Calculated properties

HSE06 hybrid DFT predicts that alpha-WB has a theoretical bandgap of 0.00 eV. Experimentally, it has a band gap of 0 eV (a metal, no gap).